First-principles data

Sr2FeMoO6 (strontium iron molybdate) (C2/m, No. 12) | r2SCAN+U | total magnetic moment per atom: 0.40 Bohr magnetons per atom [experimental value: Sr2FeMoO6 (tetragonal double perovskite, I4/m): saturation moment per atom 0.36 μB (reduced by Fe/Mo antisite defects)]
cubic perovskite rubidium nickel fluoride | r2SCAN+U | total magnetic moment per atom: 0.00 Bohr magnetons per atom [experimental value: RbNiF3 (6H, P63/mmc): saturation moment per atom 0.152 μB]
Gd2OS2 (P21/c, No. 14) | r2SCAN | total magnetic moment per atom: 0.00 Bohr magnetons per atom
MnCl2·2H2O (C2/m, No. 12) | r2SCAN+U+rVV10 | total magnetic moment per atom: 0.00 Bohr magnetons per atom
GdPdSb2 (P4/nmm, No. 129) | r2SCAN | total magnetic moment per atom: 0.00 Bohr magnetons per atom
EuIBr (Pnma, No. 62) | r2SCAN+rVV10 | total magnetic moment per atom: 2.33 Bohr magnetons per atom
Ca6CoN5 (P63/mcm, No. 193) | r2SCAN | total magnetic moment per atom: 0.00 Bohr magnetons per atom
TaVC2 (R-3m, No. 166) | r2SCAN | total magnetic moment per atom: 0.00 Bohr magnetons per atom
PbFe3(PO4)(SO4)(OH)6 (R3m) | r2SCAN+U | total magnetic moment per atom: 0.00 Bohr magnetons per atom
szomolnokite (FeSO4·H2O) (C2/c, No. 15) | r2SCAN+U | total magnetic moment per atom: 0.00 Bohr magnetons per atom
Rb2NaCoF6 (Immm) | r2SCAN+U | total magnetic moment per atom: 0.00 Bohr magnetons per atom
wurtzite manganese monosulfide | r2SCAN | total magnetic moment per atom: 0.00 Bohr magnetons per atom
Ba2NiTeO6 (R-3m, No. 166) | r2SCAN+U | total magnetic moment per atom: 0.00 Bohr magnetons per atom
L10 FePd (P4/mmm) | r2SCAN | total magnetic moment per atom: 1.75 Bohr magnetons per atom [experimental value: Fe0.5Pd0.5 (alloy, Fm-3m): saturation moment per atom 1.586 μB]
V3Sn (Pm-3n, No. 223) | r2SCAN | total magnetic moment per atom: 0.00 Bohr magnetons per atom
L12 TiCo3 (Pm-3m) | r2SCAN | total magnetic moment per atom: 0.71 Bohr magnetons per atom
Cu8O7 (I-4m2, No. 119) | r2SCAN | total magnetic moment per atom: 0.00 Bohr magnetons per atom
LaCuO3 (R-3c) | r2SCAN | total magnetic moment per atom: 0.00 Bohr magnetons per atom
NaOsO3 (Pnma) | r2SCAN | total magnetic moment per atom: 0.00 Bohr magnetons per atom
Sr6InCr(BO3)6 (R-3, No. 148) | r2SCAN+U | total magnetic moment per atom: 0.09 Bohr magnetons per atom
BaCuCoF6 (C2, No. 5) | r2SCAN+U | total magnetic moment per atom: 0.00 Bohr magnetons per atom
MgInCr4Se8 (F-43m) | r2SCAN | total magnetic moment per atom: 0.91 Bohr magnetons per atom
BaFe2P2 (I4/mmm) | r2SCAN | total magnetic moment per atom: 0.00 Bohr magnetons per atom
CoSb2O3Br2 (P-1, No. 2) | r2SCAN+U+rVV10 | total magnetic moment per atom: 0.00 Bohr magnetons per atom
SrFeF6 (R-3m, No. 166) | r2SCAN+U | total magnetic moment per atom: 0.50 Bohr magnetons per atom
BaFe2Se4 (I4/m, No. 87) | r2SCAN | total magnetic moment per atom: 0.00 Bohr magnetons per atom
Fe2(SeO3)3 (ferric selenite) (P63/m, No. 176) | r2SCAN+U | total magnetic moment per atom: 0.00 Bohr magnetons per atom
Ba2FeSbS5 (Pnma, No. 62) | r2SCAN+rVV10 | total magnetic moment per atom: 0.00 Bohr magnetons per atom
LuCrO3 (Pnma) | r2SCAN+U | total magnetic moment per atom: 0.00 Bohr magnetons per atom
MnF4 (manganese tetrafluoride) (I41/a, No. 88) | r2SCAN+U | total magnetic moment per atom: 0.00 Bohr magnetons per atom
MgZnMnO4 (Imma, No. 74) | r2SCAN+U | total magnetic moment per atom: 0.00 Bohr magnetons per atom
Ag6SnF12 (R-3) | r2SCAN | total magnetic moment per atom: 0.11 Bohr magnetons per atom